Experimentally, unstrained LaAlO3 (R-3c) has a band gap of 5.6 eV (single crystal, optical measurement). According to HSE06@PBE, cubic LaAlO3 (space group Pm-3m) (-3% uniaxial deformation along [110]) has a theoretical band gap of 4.8 eV.
At the LDA level, WMo (space group P2/m) (+3% biaxial strain in the (001) plane, other dimensions held) shows a theoretical band gap of 0.0 eV.
Experimentally, Nb2O5 (orthorhombic T-phase, Pbam) has a band gap of 3.42 eV (powder, UV-vis spectroscopy). At the HSE06@PBE level, Nb2O5 (space group Pbam) shows a theoretical band gap of 4.4 eV.
According to LDA, Cd3Hg3Be5ZnS12 (space group P31m) ((0001) plane strained biaxially by -1.5%) has a theoretical band gap of 0.6 eV.